Q: What does rev-vdW-DF2 give for rock-salt PbSe [Fm-3m, cubic] ((110) in-plane biaxial strain of -0.5%) (remark: without LO-TO splitting)?
A: The top zone-centre optical mode is 55 cm^-1.
When unstrained PbSe (Fm-3m) is measured, the zone-centre TO phonon is 44 cm⁻¹ (300 K).

Task: estimate the DFT (PBEsol) result for BaTiS3 [R-3c, rhombohedral] (remark: without LO-TO splitting).
Answer: top zone-centre optical mode 424 cm^-1
Experimentally, BaTiS3 (hexagonal room-temperature phase, P63cm) has a highest zone-centre phonon of 385 cm⁻¹ (300 K, polarized Raman).

Task: estimate the DFT (r2SCAN) result for Ca2MgPAs [Cmc2_1, orthorhombic] ((010) in-plane biaxial strain of +1.6%) (remark: without LO-TO splitting).
Answer: top zone-centre optical mode 340 cm^-1

Task: estimate the DFT (PBEsol) result for WNbCu3Al3 [P4mm] (remark: without LO-TO splitting).
Answer: top zone-centre optical mode 361 cm^-1